Calculated properties

formula	symmetry	system	theory	remark	result	experiment
A15 Mo3Os	Pm-3n	+2.4% biaxial strain in the (001) plane	PBEsol	-	density of electronic states g(E) within roughly 0.2 eV on either side of the Fermi level 1.059 states/eV per atom; energy relative to the unstrained structure 30.88 meV per atom; avg. in-plane stress (+ = tension) 12.98 GPa	-
Hf2PtNiGe2	P-4m2	+2% biaxial strain in the (001) plane	PBEsol	-	energy relative to the unstrained structure 9.854 meV per atom; avg. in-plane stress (+ = tension) 4.474 GPa	-
zinc-blende beryllium telluride	-	-	PBE	-	average volume per atom 22.8 Å3/atom	-
CdCo3O4	P3m1	-	PET-OMat-S (machine-learned potential)	not the ground state	modulus of rigidity (Hill average) 23.44 GPa; Hill-averaged Young's modulus 65.77 GPa; elastic tensor component C11 140.0 GPa; elastic tensor component C12 97.46 GPa; elastic tensor component C13 92.50 GPa; elastic tensor component C33 177.6 GPa	-
face-centered cubic palladium	-	-	r2SCAN	-	elastic tensor component C44 63.54 GPa; Poisson's ratio νH in the Hill approximation 0.393; longitudinal wave velocity of the polycrystalline aggregate 4.534 km s⁻¹; polycrystalline transverse sound velocity 1.900 km s⁻¹; Debye temperature derived from elastic moduli 259.5 K	C44 = 71.73 GPa (single crystal, 300 K), Poisson's ratio = 0.39 (fcc), longitudinal speed of sound = 4.57 km/s (ultrasonic), transverse speed of sound = 1900 m/s (fcc), Debye temperature = 273 K
B2 TiRh	Pm-3m	-	LDA	-	average volume per atom 14.1 Å3/atom	TiRh (P4/mmm): volume = 14.95 Å³/atom (diffraction)
HfNbTi2O8	Pmmm	+2% biaxial strain in the (100) plane	PBE	-	distance from Hf to its farthest first-shell neighbor 2.110 angstrom; out-of-plane strain normal to (100) -1.355 %	-
ScPbPBr2	P-6m2	at 1.5 GPa	rVV10	-	lowest Γ-point phonon frequency excluding acoustic modes (imaginary reported as negative) -112.4 cm^-1	-
Ta7Nb	Im-3m	-	PET-MAD-S 1.6 (machine-learned potential)	-	longitudinal wave velocity of the polycrystalline aggregate 3.345 km s⁻¹; polycrystalline transverse sound velocity 1.429 km s⁻¹; Debye temperature derived from elastic moduli 182.9 K	-
CdCu3S4	P3m1	-	PET-MAD-S 1.6 (machine-learned potential)	-	lowest Γ-point phonon frequency excluding acoustic modes (imaginary reported as negative) 35.73 cm^-1	-
HfTi3O8	Cm	-	PET-OMat-S (machine-learned potential)	-	average volume per atom 12.9 Å3/atom	-
CZTSe (Cu2ZnSnSe4)	I-42m	-	LDA	-	average volume per atom 22.1 Å3/atom	volume = 22.93 Å³/atom (diffraction)
InTeI	-	free-standing 2D crystal, +1.5% uniaxial strain along a shortest lattice vector	PBE	-	lattice parameter along the a axis 7.964 angstrom; b-axis lattice constant 8.521 angstrom; average nearest-neighbor distance 2.786 angstrom; geometric thickness (center to center of the outermost atoms) 5.029 angstrom; minimum distance from Te to its nearest neighbors 2.849 angstrom; distance from Te to its farthest first-shell neighbor 2.894 angstrom	-
In2GaAlSe6	P-6m2	-	MACE-MPA-0 (machine-learned potential)	-	bulk modulus B 58 GPa	-
WSnSe4	P3m1	on the lattice of WSnS4	rVV10	-	density of electronic states g(E) within roughly 0.2 eV on either side of the Fermi level 0.265 states/eV per atom	-
Ag2Nb3S6Te	Amm2	-	r2SCAN	-	distance from Ag to its farthest first-shell neighbor 2.555 angstrom	-